Within r2SCAN+D3(BJ)-ATM, a (001)-oriented surface of MgY2 (Cmcm) (slab thickness = 5.4 Å) is found to have a work function of 3.28 eV.
Br substituting for F in KFeFCl2 (P4/mmm) (1 in 6) was studied in DFT (PBEsol), where its substitution energy equals 2.79 eV.
CaMg6Y (P-6m2) was studied in DFT (LDA), where its density of states within about 0.4 eV of the Fermi level equals 0.655 states/eV per atom.
A (100)-oriented surface of In8Sn3 (C2/m) (slab thickness = 10.2 Å) was studied in DFT (PBEsol), where its surface energy equals 0.47 J/m2.
A (010)-oriented surface of In2Ga2N3As (Cm) (slab thickness = 8.5 Å) was studied in rMS-RPBEl (remark: doubtful: it includes the strain energy of another functional's geometry), where its surface energy equals 0.34 J/m2.
Na3LiMn2Br4Cl4 (Pm) was studied in r2SCANh, where its net magnetic moment equals 0.71 μB/atom.
Within HISS, a (11-20)-oriented surface of CoNiCu2 (R-3m) (slab thickness = 7.4 Å) (remark: doubtful: it includes the strain energy of another functional's geometry) is found to have a surface energy of 1.35 J/m2.
Within DFT (PBEsol), a (010)-oriented surface of ZrCoSi (Pnma) (slab thickness = 5.7 Å) is found to have a work function of 4.26 eV.
Si substituting for P (site 5 of 5) in Ga5Al3P5As3 (Pm) (1 in 10) was studied in hybrid DFT (HSE06), where its computed widest gap near the Fermi level equals 0.702 eV and its computed gap between filled and empty levels equals 0.000 eV.
Within rev-vdW-DF2, Ir2I5Br (Cm) is found to have a mean electron effective mass of 0.87 m_e.
Within r2SCAN+D3(BJ), an atomically thin sheet of 6H-plumbous iodide (P3m1) (number of layers: 3) is found to have a mean distance to the nearest neighbour of 3.243 Å, a height between the outermost atoms of 17.88 Å and a mean spacing of the layers of 7.065 Å.
Within rev-vdW-DF2, an atomically thin sheet of NbW3S7Se (Cm) (layer number N = 1) is found to have a density of states within about 0.2 eV of the Fermi level of 0.319 states/eV per atom.
CrIr7 (Fm-3m) was studied in DFT (r2SCAN), where its density of states within about 0.4 eV of the Fermi level equals 0.780 states/eV per atom, its spin polarisation near the Fermi level equals 16.27 % and its largest spin moment on one atom equals 2.727 μB.
Within r2SCAN+D4+SOC, a (010)-oriented surface of CsZnInP2 (C2/m) (slab thickness = 4.2 Å) (remark: doubtful: it includes the strain energy of another functional's geometry) is found to have a surface energy of 0.48 J/m2.
Hf2TiRh3 (P4/mmm) was studied in hybrid DFT (HSE06) (remark: doubtful: it includes the strain energy of another functional's geometry), where its formation energy equals -0.95 eV/atom.
Within DFT (r2SCAN), a substitutional Re atom (ReNi) in gamma-nickel (1/27 substitution) is found to have a lattice constant a of 3.493 Å, a mean distance from the doped site to its 12 nearest neighbours of 2.473 Å and a change in volume per atom of 1.483 %.
Within DFT (r2SCAN), a (100)-oriented surface of W3CrB4 (Imm2) (slab thickness = 7.7 Å) is found to have a work function of 4.62 eV.
Within DFT (PBEsol), a (110) film of Sr4Mg3Ag (about 11 Å thick (on the ordered crystal's own axes)) is found to have a lattice constant a of 5.717 Å, a lattice constant b of 16.27 Å, a mean distance to the nearest neighbour of 3.342 Å and a height between the outermost atoms of 9.059 Å.
Within hybrid DFT (HSE06), the (010) surface of HfMnO4 (P2/c) (10.3 Å film) (remark: not the ground state) is found to have an ionization energy of 8.50 eV.
CsBiO2 (C2/c) was studied in hybrid DFT (HSE06), where its computed widest gap near the Fermi level equals 3.429 eV and its computed gap between filled and empty levels equals 3.429 eV.
AuInTe2 (P21) was studied in DFT (PBEsol) (remark: doubtful: the gap is so narrow that the bands may be inverted), where its hole mass (harmonic mean over directions) equals 0.351 m_e.
Within HISS, a neutral vacancy on the Te sublattice (VTe) in SnSTe (C2) (cell size N_atoms = 36) is found to have a computed widest gap near the Fermi level of 2.000 eV and a computed gap between filled and empty levels of 2.000 eV.
Nb2CrRu (P4/mmm) was studied in r2SCAN+SOC, where its computed band gap equals 0.00 eV.
Within MACE-MPA-0 (machine-learned potential), a neutral Ti interstitial in HfTiNi2Ge4 (P4mm) (32-atom cell, from the pure elements) is found to have a formation energy of 1.01 eV.
Mg3Pd4Sb (C2/m) was studied in DFT (PBEsol), where its density of states within about 0.4 eV of the Fermi level equals 0.325 states/eV per atom.
Within DFT (PBEsol), a (001)-oriented surface of Ti2Sn (Cmcm) (slab thickness = 8.9 Å) is found to have a density of states within about 0.2 eV of the Fermi level of 1.518 states/eV per atom.
Within DFT (LDA), an atomically thin sheet of 1T-hafnium(IV) selenide (number of layers: 2) is found to have an ionization energy of 5.73 eV.
Within hybrid DFT (HSE06), a neutral vacancy on the Mg sublattice (VMg) (site 2 of 2) in MgZn2O3 (Amm2) (cell size N_atoms = 24) (remark: doubtful: the moment doesn't fit the electron count, so bands are partly filled on this k-mesh) is found to have a computed widest gap near the Fermi level of 1.714 eV, a computed gap between filled and empty levels of 0.000 eV, a net spin moment of the cell of 1 μB and a largest spin moment on one atom of 0.547 μB. When MgZn2O3 (alloy, P63mc) is measured, the band gap is 3.99 eV (film, optical transmission).
A (10-10)-oriented surface of PdNiGe (P-62m) (slab thickness = 21.5 Å) was studied in DFT (r2SCAN), where its work function equals 4.65 eV.
Within revPBE0, a neutral vacancy on the O sublattice (VO) (site 2 of 2) in LaY3O6 (R3) (cell size N_atoms = 30) is found to have a computed widest gap near the Fermi level of 3.342 eV and a computed gap between filled and empty levels of 2.633 eV.
A (0001)-oriented surface of Rh3In4 (R-3m) (slab thickness = 14.5 Å) was studied in r2SCAN+SOC, where its surface energy equals 1.07 J/m2.
A (11-20)-oriented surface of RbGaSbH (P3m1) (slab thickness = 10.9 Å) was studied in N12, where its electron affinity equals 2.13 eV.